Simulation summary

| Crystal | Space group | Case | Theory | Remark | Mean atomic volume [Å³/atom] | measured |
|---|---|---|---|---|---|---|
| orthorhombic Ti2ZrBa3O9 | Cmm2, no. 35 | - | rigid-ion Morse (force field) | doubtful | 13.5 | - |
| L12 Cu3Ag | Pm-3m | +1% biaxial strain in the (001) plane | TPSS | - | 13.0 | - |
| orthorhombic AlBiO3 | Pmm2, no. 25 | pressure: 12 GPa | PBE | - | 11.2 | - |
| tetragonal ordered AgCl0.5I0.5 | P4mm, no. 99 | - | MACE-MPA-0+D3(BJ) (machine-learned potential) | - | 24.9 | - |
| cubic Sr3AsSb | Pm-3m, no. 221 | - | revTPSS | - | 39.5 | - |
| monoclinic ordered MgS0.5Se0.25Te0.25 | P2/m, no. 10 | - | PBEsol | - | 20.1 | - |
| rhombohedral In2NTe | R-3m, no. 166 | - | PW91 | - | 21.5 | - |
| orthorhombic ordered Hf0.4Ti0.6N | Immm, no. 71 | -1.5% (010) biaxial strain | PBEsol | - | 10.0 | - |
| PtNi4Zn5 | C2/m | +3% uniaxial strain along [100] | PBEsol | - | 12.2 | - |
| tetragonal Sn2Ru3Mn3 | P4mm, no. 99 | - | PET-OMat-S (machine-learned potential) | - | 15.2 | - |
| orthorhombic ordered Zr0.25Ti0.75N | Cmmm, no. 65 | uniaxial strain ε = +2% along [100] | PBE | - | 10.4 | - |
| cubic Fe2La | Fd-3m, no. 227 | AFM stacking of FM (001) layers | PBEsol | - | 15.9 | - |
| PbFCl-type calcium hydride bromide | - | +1% (001) biaxial strain | r²SCAN+D3(BJ) | - | 19.3 | unstrained CaHBr (P4/nmm): volume = 19.62 Å³/atom (diffraction) |
| TlCuBa2O5 (Tl-1201) | - | +3% (001) biaxial strain | MACE-MPA-0 (machine-learned potential) | - | 16.6 | unstrained TlCuBa2O5 (P4/mmm): volume = 15.71 Å³/atom (diffraction) |
| monoclinic Sn6S3SeTe2 | C2/m, no. 12 | - | rev-vdW-DF2 | - | 28.6 | - |
| triclinic LaB2O4Cl | P-1, no. 2 | - | MACE-MPA-0 (machine-learned potential) | - | 14.0 | volume = 13.53 Å³/atom (diffraction) |
| cubic bismuth | Im-3m, no. 229 | - | r²SCAN+D3(BJ) | - | 30.4 | Bi (R-3m): volume = 34.99 Å³/atom (4 K, diffraction) |
| tetragonal ZnLaPt2 | P4/mmm, no. 123 | - | PBEsol | - | 18.6 | - |
| rhombohedral ordered LiTa0.5Nb0.5O3 | R3, no. 146 | uniaxial strain ε = +2% along [0001] | PBE | - | 11.0 | - |
| cubic ScTlIn2Cl6 | Fm-3m, no. 225 | pressure: 8 GPa | PBEsol | - | 25.6 | - |
| chalcopyrite zinc tin phosphide | I-42d, no. 122 | - | MACE-MPA-0 (machine-learned potential) | - | 23.4 | - |
| KFeHf2O6 | Amm2 | - | PBEsol | not the ground state | 13.7 | - |
| Cs2AgAsBr6 | P4/mmm | - | PET-MAD-S 1.6 (machine-learned potential) | - | 33.1 | - |
| tetragonal cobalt(II) fluoride | P42/mnm, no. 136 | -0.8% (001) biaxial strain | r²SCAN+rVV10 | - | 11.3 | unstrained CoF2 (P42/mnm): volume = 11.68 Å³/atom (diffraction) |
| L10 PdPt | - | +1.5% (001) biaxial strain | EAM (force field) | - | 14.9 | - |
| SnGe | F-43m | - | PET-MAD-S 1.6 (machine-learned potential) | - | 29.1 | - |
| MnFeCo | I4mm | - | MACE-MPA-0 (machine-learned potential) | - | 11.2 | - |
| rhombohedral AlGa2LuO6 | R3, no. 146 | - | PBEsol | - | 10.3 | - |
| monoclinic Ti3NbO8 | P2/m, no. 10 | -0.5% (010) biaxial strain | SevenNet-l3i5 (machine-learned potential) | - | 11.0 | - |
| monoclinic W3Ge2Si4 | Cm, no. 8 | pressure: 8 GPa | r2SCAN | - | 13.5 | - |
| GeSi3O8 | C2/m | +0.5% biaxial strain in the (100) plane | rigid-ion Morse (force field) | - | 8.7 | - |
| monoclinic barium bismuthate | C2/m, no. 12 | - | r2SCAN | - | 16.6 | volume = 16.42 Å³/atom (diffraction) |